We ran PBE+SOC on the (0001) surface of Li5Sn2 in R-3m (13.2 Å film) and found that its mean density of states in a window of roughly ±0.2 eV centred on E_F is 0.469 states/eV per atom.

We ran WC on the monoclinic In3AuSn (010) surface in Cm, no. 8 (7.0 Å thick) and found that its electron work function is 4.09 eV.

When the corundum-type In2O3 (0001) surface (12.1 Å thick) is calculated with GGA-PBE, the ionization energy is 6.31 eV. In the lab, In2O3 (Ia-3) shows an ionisation energy of 8.15 eV.

When Cu6Hg3As4S12 in R3 is calculated with DFT-LDA, the calculated gap between the highest occupied and lowest unoccupied levels is 0.150 eV.

When the (100) surface of D022 VAl3 in I4/mmm (9.4 Å film) is calculated with GGA-PBE, the electron work function is 4.40 eV.

We ran GGA-PBE on a (100)-oriented slab of ordered W0.5Mo0.5Si2 (t_film ≈ 8 Å, surface ∥ parent {001}_tet) and found that its mean density of states in a window of roughly ±0.2 eV centred on E_F is 0.552 states/eV per atom.

We ran PET-OMat-S (machine-learned potential) on a neutral Hf interstitial in HfZrC2 in R-3m (28-atom cell, from the pure elements) and found that its defect formation energy is 9.71 eV.

We ran WC on the rhombohedral Li2CdZnP2 (11-20) surface in R3m, no. 160 (4.2 Å thick) and found that its calculated E_g is 1.60 eV.

When monoclinic InGa5P3As3 in Cm, no. 8 is calculated with GGA-PBEsol, the ΔH_f is -0.31 eV atom⁻¹.

When the (001) surface of PbCl2-type ThS2 in Pnma (8.6 Å film) is calculated with GGA-PBEsol, the ionization energy is 6.72 eV.

When a sheet of NbWS3Se in Cm (2 layers) is calculated with DFT-LDA, the mean density of states in a window of roughly ±0.2 eV centred on E_F is 0.484 states/eV per atom.

When monoclinic ordered CdS0.6Se0.4 in Cm, no. 8 is calculated with HSE06@PBE, the calculated largest spacing between adjacent energy levels near the Fermi level is 1.508 eV and the calculated gap between the highest occupied and lowest unoccupied levels is 1.508 eV.

We ran GGA-PBE on a (010)-oriented slab of CoFe (approximately 8 Å thick, {110} in cubic notation) and found that its magnetization M is 2.21 μB/atom.

We ran PET-OMat-S (machine-learned potential) on the rhombohedral TaAl (11-20) surface in R-3m, no. 166 (8.8 Å thick) and found that its surface energy per unit area is 1.78 J m⁻².

We ran GGA-PBE on a neutral Ga vacancy (site 1 of 6) in Ga6N3P2As in P1 (24-atom cell) and found that its mean density of states in a window of roughly ±0.4 eV centred on E_F is 0.206 states/eV per atom.

When an isolated sheet of trigonal SiSSe in P3m1, no. 156 (layer count 1) is calculated with HSE03 (remark: doubtful), the ionization energy is 5.98 eV.

We ran PBE+D3(BJ) on an isolated sheet of monoclinic Sb4SSe2Te3 in Cm, no. 8 (layer count 1) and found that its cleaving energy is 0.44 J m⁻².

We ran HSE06@PBE on trigonal Mg2ZnO3 in P-3m1, no. 164 and found that its calculated largest spacing between adjacent energy levels near the Fermi level is 4.703 eV and its calculated gap between the highest occupied and lowest unoccupied levels is 4.703 eV.

We ran GGA-PBE on PdSeS in P212121 and found that its calculated gap between the highest occupied and lowest unoccupied levels is 0.000 eV.

We ran GGA-PBEsol on NiAs-type CrTe in P63/mmc, no. 194 and found that its volume per atom is 20.9 Å^3/atom. As measured, it has a volume of 21.31 Å³/atom (diffraction).

We ran PET-MAD-S 1.6+D3(BJ) (machine-learned potential) on the rock-salt KF (001) surface (8.1 Å thick) and found that its surface energy per unit area is 0.34 J m⁻².

We ran GGA-PBE on the (11-20) surface of CsK3Cl4 in R-3m (6.9 Å film) and found that its surface energy per unit area is 0.23 J m⁻².

We ran SevenNet-0 (machine-learned potential) on a neutral O vacancy (next to 4 Mg) in CdMg2O3 in I-4m2 (30-atom cell, from the pure elements) and found that its defect formation energy is 5.77 eV.

We ran optB88-vdW on the TiSi2-type TiGe2 (010) surface (6.4 Å thick) and found that its electron work function is 4.78 eV.